DFT results

Bi3GaSe6 (R3m) by rVV10 (remark: without LO-TO splitting) => highest Γ-point phonon frequency 186 1/cm
HfRhNiCu (Pmmm), -0.8% (001) biaxial strain by GGA-PBEsol => lowest q = 0 optical phonon frequency ν_opt (minus sign if imaginary) 132.9 1/cm
WC-type zirconium monotelluride, under uniaxial strain of -0.75% in the [11-20] direction by r²SCAN => cell length a 3.804 Å, unit-cell parameter c 3.877 Å, ρ 7.512 g cm⁻³, average distance from each atom to its closest neighbor 2.924 Å, distance from zirconium to the closest atom in its first coordination shell 2.924 Å, maximum first-shell Zr–neighbour separation r_max 2.929 Å [measured: unstrained ZrTe (P-6m2): a = 3.76, c = 3.86 Å (diffraction)]
WFe5 (P-62m) by LDA (remark: doubtful: it includes the strain energy of another functional's geometry) => formation energy -0.11 eV/atom
Ga4Al2P5Sb (P3m1) by B3PW91 => cell volume per atom 21.8 A^3/atom
ZrFe5O3 (P31m), on the lattice of ZrTi5O3 by GGA-PBEsol => DOS within ~0.2 eV of EF 0.716 states/eV per atom, spin polarization near the Fermi level -59.75 %, largest local magnetic moment (spin contribution) 2.866 Bohr magnetons
Y3AlIn2O9 (Cc) by DD-r2SCANH => calculated VBM–CBM gap 5.20 eV
FrNa2AsS4 (I-42m) by GGA-PBEsol => calculated lowest direct band-gap energy E_dir 2.036 eV